Formula	Symmetry	System	Theory	Remark	Result	observed
C15b Cu$_{4}$MgSn	-	Bi$_{\mathrm{Sn}}$, substituted fraction x = 1/4	PW91	-	near-Fermi-level density of states (DOS, window half-width ≈ 0.4 eV) 0.203 states/eV per atom	-
h-magnesium oxide	No. 194	-	PBE	-	atomic volume 11.3 Å3/atom	MgO (Fm-3m): volume = 9.35 Å³/atom (300 K, diffraction)
Cu$_{2}$Ni	No. 225	(110) slab, film thickness 11.3 Å	r2SCAN+rVV10	-	surface energy 1.72 J/m2	-
Al2TaNbO8	P1	N substituting for O (site 4 of 8), 1 in 24	PBE	-	lattice parameter a 3.805 Å; cell parameter along the b axis 6.435 Å; lattice parameter c 6.533 Å; ⟨d⟩ from the doped site to its 2 NNs 1.906 Å; relative variation of the volume per atom 0.597 %	-
bcc molybdenum	-	(001) slab, film thickness 7.9 Å	PBEsol	-	workfunction 3.98 eV	work function = 4.53 eV (bcc, single crystal, (001) face)
BaCd$_{11}$	No. 141	Hg$_{\mathrm{Cd}}$ (site 2 of 3), substituted fraction x = 1/22	PBEsol	doubtful: the average over energy may be far from the value at the Fermi level itself, and can even change the other way	near-Fermi-level density of states (DOS, window half-width ≈ 0.4 eV) 0.263 states/eV per atom	-
rock-salt niobium carbide	-	neutral V$_{\mathrm{Nb}}$, periodic cell with 32 atoms	PBE	-	near-Fermi-level density of states (DOS, window half-width ≈ 0.4 eV) 0.352 states/eV per atom	-
Sb$_{2}$Se$_{2}$Te	No. 160	two-dimensional structure, 3-layer-thick film	LDA	doubtful: the gap is so narrow that the bands may be crossed or inverted	theoretical electronic band gap 0.08 eV	-